Simulation summary

crystal, symmetry, functional, computed VBM–CBM gap [eV], lab value
orthorhombic ReSe2Cl12, "Fdd2, orthorhombic", HSE, 2.57, -
tetragonal Zr3Mn2Al, "P4/mmm, tetragonal", r²SCAN, 0.00, -
tetragonal Cs4Ca3H10, "I4/mmm, tetragonal", r²SCAN, 3.46, -
tetragonal Fr2MgF4, "I4/mmm, tetragonal", HSE, 7.51, -
monoclinic K2In2RuO6, "C2/m, monoclinic", HSE, 1.90, -
monoclinic C4H10Cl2S2Zn, "P21/c, monoclinic", r2SCAN+rVV10, 5.10, -
tetragonal AmMg2H6, "P4/mmm, tetragonal", r²SCAN, 0.00, -
Sr2CaTaO6, P21/c, HSE, 0.37, -
trigonal RbGeIO6, "P312, trigonal", HSE, 4.61, -
cubic Ba2ScNpO6, "Fm-3m, cubic", HSE, 2.96, -
monoclinic KSc5S8, "C2/m, monoclinic", HSE, 2.52, -
rhombohedral PdPtTe3, "R-3, rhombohedral", r2SCAN+rVV10, 0.00, -
K3Ce2MgS6, C2/m, HSE, 0.12, -
monoclinic Sr3ScSb3, "P21/c, monoclinic", r2SCAN+rVV10, 1.36, -
Zr3Mn2Ni4, P-1, r²SCAN, 0.00, -
rhombohedral Rb2NiNp3O12, "R-3m, rhombohedral", HSE, 2.75, -
orthorhombic Pd2Au5In, "Pbam, orthorhombic", HSE, 0.00, -
hexagonal SrAu2, "P6/mmm, hexagonal", HSE, 0.00, -
trigonal NaLiCeCl6, "P-31c, trigonal", HSE, 3.18, -
orthorhombic Pd14AgAu, "Amm2, orthorhombic", HSE, 0.00, -
P11H3, Cm, HSE, 2.08, -
UScPo3, Cmcm, r2SCAN+rVV10, 0.00, -
NaIO2F2, Cmcm, GW (G0W0@r2SCAN), 7.63, -
CePdGe, Pnma, r²SCAN, 0.00, -
tetragonal La5PdTe4, "I4/mmm, tetragonal", r2SCAN+rVV10, 0.00, -
monoclinic VS3, "P21/m, monoclinic", HSE, 1.54, -
NaCuCdSe2, P2/c, HSE, 2.45, -
triclinic SrIn2UBr8, "P-1, triclinic", HSE, 2.16, -
triclinic Ti3O5(SO3), "P1, triclinic", HSE, 3.55, -
monoclinic CdZnCl4, "C2/m, monoclinic", HSE, 5.25, -
hexagonal boron nitride (BN), "P-6m2, hexagonal", HSE, 5.67, optical gap = 6.04 eV (deep-UV cryogenic micro-photoluminescence of the exciton)
cubic LiAlCr4Te8, "F-43m, cubic", HSE, 0.52, -